At the GGA-PBEsol level, RuPtCuAl3 (space group Amm2) shows a computed band gap of 0.00 eV. At the HSEsol level, orthorhombic PdSb2 (palladium diantimonide) (space group Pnnm) shows a computed band gap of 0.00 eV. As measured, PdSb2 (Pa-3) has a band gap of 0 eV (a metal, no gap). At the r2SCAN+rVV10 level, BaNi3 (space group R-3m) (+2% uniaxial strain along [0001]) shows a computed band gap of 0.00 eV. At the SOGGA level, MgHfSiO5 (space group Cc) shows a computed band gap of 4.38 eV. At the GGA-PBEsol level, monoclinic Sr4MgCdP2As2 (space group Pm) shows a computed band gap of 0.86 eV. At the HISS level, gray arsenic (-1% [11-20] uniaxial strain) shows a computed band gap of 0.00 eV. Experimentally, unstrained As (grey amorphous) has a band gap of 1.2 eV (300 K). According to HSE06+D3(BJ), tetradymite-type Bi2Te2Se (space group R-3m) (+3% strain along [1-100], no Poisson relaxation) has a computed band gap of 0.31 eV. In experiments on unstrained Bi2Te2Se (kawazulite, rhombohedral tetradymite-type, R-3m), the band gap is 0.3 eV (single crystal, 295 K, infrared reflectance with Kramers-Kronig analysis). At the HSE level, Ta3Mo5 (space group P-4m2) shows a computed band gap of 0.00 eV. At the r2SCAN+D3(BJ)-ATM+SOC level, tetragonal Na2SCl4IBr (space group I4) shows a computed band gap of 1.89 eV. At the HSE level, Cs2HgBr (space group Cmcm) shows a computed band gap of 0.00 eV. At the HSE03 level, L12 trinickel silicide shows a computed band gap of 0.00 eV. When Ni3Si (Pm-3m) is measured, the band gap is 0 eV (metallic, no gap). At the HSE level, tetragonal Rb5AuI4 (space group I4/mmm) shows a computed band gap of 3.52 eV.